With HSE06, we obtain for TaWSiC3 (No. 156) a formation energy of 0.23 eV/atom.
With BEEF-vdW, we obtain for KAgH3 (No. 139) a formation energy of 0.06 eV/atom.
Calculations on WHf3Te8 (No. 187) with optB88-vdW yield a formation energy of -0.60 eV/atom.
With PBEsol, we obtain for vacancy-ordered double perovskite Rb2TiCl6 (No. 225) a formation energy of -1.88 eV/atom. When it is measured, the formation enthalpy is -1767 kJ/mol.
With PBEsol, we obtain for TaW3Mo4 (No. 47) a formation energy of -0.08 eV/atom.
Calculations on KAgSe (No. 63) with r²SCAN+SOC yield a formation energy of -0.79 eV/atom.
With PET-OMAD-S (machine-learned potential), we obtain for BaCN2 (No. 166) a formation energy of -0.84 eV/atom. Experimentally, BaCN2 (phase not stated) has a formation enthalpy of -63.8 kcal/mol (298 K).
Calculations on SrB2C2 (No. 140) with PET-OMAD-S (machine-learned potential) yield a formation energy of -0.31 eV/atom.
With HSE06, we obtain for Sc3PdO (No. 140) (remark: doubtful: it includes the strain energy of another functional's geometry) a formation energy of -1.73 eV/atom.
Calculations on InGa2B2As5 (No. 160) with PBEsol yield a formation energy of 0.09 eV/atom.
Calculations on pseudobrookite-type MgTi2O5 with mBEEF yield a formation energy of -3.31 eV/atom. Measurements on it find a formation enthalpy of -2509 kJ/mol (298 K, NIST-JANAF thermochemical tables).
With MACE-MPA-0 (machine-learned potential), we obtain for AgLaO2 (No. 194) a formation energy of -2.16 eV/atom.
Calculations on NbW2Pt3 (No. 123) with PBEsol yield a formation energy of -0.36 eV/atom.
Calculations on Hf2CS MAX phase with PBEsol yield a formation energy of -1.45 eV/atom.
Calculations on MgAu2Zn (P4/mmm) with r2SCAN yield a formation energy of -0.41 eV/atom.
With LDA, we obtain for GaAlB2As2P2 (No. 6) a formation energy of -0.09 eV/atom.
With PET-OMat-S (machine-learned potential), we obtain for BaMg2Zn2 (No. 65) a formation energy of -0.08 eV/atom.
With HSE06, we obtain for SrCuSn3 (No. 107) a formation energy of -0.33 eV/atom.
With HSE06, we obtain for K2Au2I3Cl (No. 8) (remark: doubtful: it includes the strain energy of another functional's geometry) a formation energy of -1.00 eV/atom.
With LDA, we obtain for Cs2RuBr5Cl (No. 107) (remark: doubtful: it includes the strain energy of another functional's geometry) a formation energy of -1.30 eV/atom.
With vdW-DF2, we obtain for SrCaMnSeO6 (No. 82) (remark: not the ground state) a formation energy of -2.18 eV/atom.
Calculations on SnGeSSe (No. 160) with r²SCAN+rVV10 (remark: doubtful: it includes the strain energy of another functional's geometry) yield a formation energy of -0.32 eV/atom.
With PET-OMAD-S (machine-learned potential), we obtain for Pt4Cd (No. 166) a formation energy of -0.05 eV/atom.
Calculations on Mg3SnTe4 (P4/mmm) with LDA (remark: doubtful: it includes the strain energy of another functional's geometry) yield a formation energy of -0.67 eV/atom.
Calculations on RbZnSb (No. 187) with HSE06 yield a formation energy of -0.46 eV/atom.
With rMS-RPBEl, we obtain for Y2VAu3 (R-3m) (remark: doubtful: it includes the strain energy of another functional's geometry) a formation energy of -0.55 eV/atom.
With LAK, we obtain for Ca2SeTe (No. 166) (remark: doubtful: it includes the strain energy of another functional's geometry) a formation energy of -1.95 eV/atom.
With PET-OMAD-S (machine-learned potential), we obtain for TiTa2W3 (No. 123) a formation energy of -0.02 eV/atom.
Calculations on HfPdAgAl (No. 216) with HSE06 yield a formation energy of -0.54 eV/atom.
With r²SCAN+D3(BJ)-ATM, we obtain for AuCu (No. 141) a formation energy of -0.02 eV/atom. When AuCu (P4/mmm) is measured, the formation enthalpy is -18 kJ/mol (at 320 K, by liquid tin solution calorimetry).
With PBEsol, we obtain for In2AlAs2Sb (No. 119) a formation energy of -0.19 eV/atom.
With HSE06, we obtain for Mg2CdZn3Se6 (No. 156) a formation energy of -0.83 eV/atom.